DFT results

With rSCAN, we obtain for CsBaTeF [P4/nmm] (remark: doubtful: it includes the strain energy of another functional's geometry) a ΔE_f of -2.3 eV per atom.

With PET-OMAD-S (machine-learned potential), we obtain for Mg2Cu3ZnS6 [P2/m] an average volume per atom of 16 A^3/atom.

Calculations on Ir2CoPdSi2 [P3m1] (under biaxial strain of -2% in the (0001) plane) with SOGGA yield a net spin moment of 0.1 μ_B/atom.

With DFT-r2SCAN, we obtain for Sn2GePb [P-6m2] (+1.6% equibiaxial strain in (10-10), other strain components zero) a density of states within about 0.2 eV of the Fermi energy of 0.150 states/eV per atom, an E_strained − E_unstrained of 4.632 meV atom⁻¹ and an avg. in-plane stress (+ = tension) of 1.478 GPa.

With TASK, we obtain for Ti3Nb3CN5 [P3m1] (on the lattice of Ti3Cr3CN5) a density of states within about 0.4 eV of the Fermi energy of 0.379 states/eV per atom.

Calculations on NiPt5Cu4 [P4/mmm] with DFT-PBEsol yield a net spin moment of 0.1 μ_B/atom.

With DFT-PBEsol, we obtain for HfZrMo4O16 [C2/m] ([100] axis strained uniaxially by +1%) a distance from Zr to its farthest first-shell neighbor of 2.088 angstrom.

With DFT-HSE06, we obtain for Pd5CuP [P4/mmm] (remark: doubtful: it includes the strain energy of another functional's geometry) a ΔE_f of -0.5 eV per atom.

With DFT-PBEsol, we obtain for CsLiZrF6 [P312] (+3% biaxial strain in the (0001) plane) a computed electronic band gap of 6.9 eV.

Calculations on SrHfSb2 [R-3m] with DFT-PBEsol yield a density of states within about 0.2 eV of the Fermi energy of 0.227 states/eV per atom and an average band velocity magnitude at E_F of 6.193 10⁵ m/s.

Calculations on In8P3Sb5 [Cm] (Cm order with 46% unlike pairs) with DFT-r2SCAN yield a total energy minus that of the Cm configuration in which 54% of pairs are unlike of 15.66 meV atom⁻¹.

Calculations on PbSi4C5 [Cm] with PET-OMat-S (machine-learned potential) yield a lowest zone-center optical phonon frequency (negative if imaginary) of 123.4 cm-1.

With DFT-PBEsol, we obtain for BaSrNH [P63mc] a ΔE_f of -0.5 eV per atom.

With DFT-PBEsol, we obtain for AgCuBi [I4/mmm] ([100] axis strained uniaxially by +2.4%) a density of states within about 0.2 eV of the Fermi energy of 0.446 states/eV per atom, an E_strained − E_unstrained of 2.168 meV atom⁻¹ and an axial stress under uniaxial loading (tensile positive) of 1.602 GPa.

Calculations on Ti6Fe5Al [Immm] with MS-PBEl (remark: doubtful: it includes the strain energy of another functional's geometry) yield a ΔE_f of -0.4 eV per atom.

Calculations on CrMnAs2 [Pmn21] (-0.5% biaxial strain in the (100) plane) with DFT-r2SCAN yield a density of states within about 0.2 eV of the Fermi energy of 0.539 states/eV per atom, a degree of spin polarisation around E_F of -35.39 % and a maximum atom-resolved spin moment of 2.517 Bohr magnetons.

Calculations on Ti3Co2Cu2 [I4/mmm] (under an applied pressure of 12 GPa) with MACE-MPA-0 (machine-learned potential) yield an average volume per atom of 13 A^3/atom.

With EAM (force field), we obtain for Ni2AgCu5 [C2/m] a bulk modulus K of 115 GPa.

With DFT-PBEsol, we obtain for La4Ir3Ge [Pmm2] a density of states within about 0.2 eV of the Fermi energy of 0.588 states/eV per atom.

With HSEsol, we obtain for ordered Cu2Al0.5Ga0.5 [Pmmm] a density of states within about 0.4 eV of the Fermi energy of 0.186 states/eV per atom.

Calculations on KErS2 [P63/mmc] with DFT-PBEsol yield an average volume per atom of 25 A^3/atom. In the lab, KErS2 (R-3m) shows a volume of 25.17 Å³/atom (296 K, diffraction).

Calculations on PtPdHgIn [Pmmm] with DFT-r2SCAN yield a ρ_calc of 14.52 g/cm³, an avg. NN distance r_NN of 2.850 angstrom and a mean distance d_avg of the 12 nearest atoms from the Hg site of 2.937 angstrom.

With DFT-HSE06, we obtain for Mg2LaBiO6 [R3] (R3-ordered, unlike-pair fraction 100%) an average volume per atom of 13 A^3/atom.

Calculations on ScBiO3 [Cc] (under an applied pressure of 10 GPa) with DFT-PBEsol yield an average volume per atom of 12 A^3/atom. In experiments on ScBiO3 (C2) at ambient pressure, the volume is 13.73 Å³/atom (diffraction).

With HSE06+D3(BJ), we obtain for P3AsS6 [P21/m] (lattice fixed to that of Sb3AsS6) a computed lowest direct bandgap of 0.795 eV.

Calculations on LaCoGa5 [P4/mmm] with DFT-PBEsol yield a ΔE_f of -0.5 eV per atom.

With HSE06+D3(BJ), we obtain for HfZr2S2Te4 [Cm] (under biaxial strain of +1.2% in the (001) plane) a computed electronic band gap of 0.3 eV.

With PBE0, we obtain for alpha-selenium dioxide (under uniaxial strain of -3.6% in the [100] direction, other dimensions fixed) a strong-absorption edge at α = 10 × 10⁴ cm⁻¹ of 6.118 eV, a R(589 nm) of 10.75 %, a real part of the complex refractive index at 589 nm of 1.976, a k (589 nm) of 0.000, a real part of the complex refractive index at 193 nm of 2.895 and a k (193 nm) of 0.430. Experiment gives unstrained SeO2 (P42/mbc) a refractive index of 1.76 (at 589 nm).

With LAK, we obtain for Al3BiTe2 [I4/mmm] a ΔE_f of 0.1 eV per atom.

Calculations on Ga4AlB3As8 [Pmm2] with DFT-HSE06 yield a computed electronic band gap of 1.0 eV.

With DFT-r2SCAN, we obtain for Mg3S2Se [Cc] an average volume per atom of 24 A^3/atom.

With PET-OMat-S (machine-learned potential), we obtain for Au2CuPbSe4 [I-42m] a bulk modulus K of 55 GPa.